HSE06 run on Na2B8O13 in P21/c finished: volume = 11 Å³/atom; vs experiment: volume 10.60 Å³/atom (diffraction)
r²SCAN run on O7 Re2 in P212121 finished: cohesive energy = 5.46 eV per atom; vs experiment: cohesive energy 5.2299 eV per atom (rhombic, 0 K)
B3LYP run on Ba2B6O9(OH)4 in P21 finished: lattice constant a = 6.961 Å, lattice constant b = 8.787 Å, lattice constant c = 8.620 Å, cell angle β = 100.92 degrees
HSEsol run on 1T-ZrS2 (remark: of the electrons alone, at long wavelengths) finished: refractive index = 2.71, birefringence = 0.822; vs experiment: refractive index 3.14 (at 589 nm, middle principal value)
r²SCAN run on hausmannite (Mn3O4) finished: bulk modulus = 142 GPa; vs experiment: bulk modulus 137 GPa (hausmannite, powder, isothermal, pressure derivative assumed 4, static compression)
PBE0 run on Cs2ZnGe3Te8 in P212121 finished: volume = 39 Å³/atom; vs experiment: volume 35.86 Å³/atom (293 K, diffraction)
r2SCAN0 run on Fe1 Ga3 in P42/mnm finished: calculated band gap = 1.7 eV
BEEF-vdW run on Ga5 Gd3 O12 in Ia-3d finished: elastic constant C33 = 241 GPa, elastic constant C44 = 79.9 GPa, elastic constant C66 = 79.9 GPa; vs experiment: C44 90.3 GPa (garnet, single crystal, 293 K)
vdW-DF-cx run on EuO in Fm-3m finished: net magnetic moment = 3.5 μB/atom; vs experiment: saturation moment per atom 3.4 μB (NaCl type, 0 K)
r2SCAN+D4 run on Mn3Ta2O8 in I41/a finished: lattice constant a = 11.205 Å, lattice constant c = 9.777 Å; vs experiment: a = 11.213, c = 9.772 Å (tetragonal anion-deficient fluorite-related, single crystal, 100 K, single-crystal XRD)
rev-vdW-DF2 run on H2 O2 Sr1 in Pnma finished: formation energy = -1.9 eV/atom; vs experiment: formation enthalpy -959 kJ/mol (298 K)
r2SCANh run on NbPt3 in P21/m finished: volume = 16 Å³/atom; vs experiment: volume 15.35 Å³/atom (diffraction)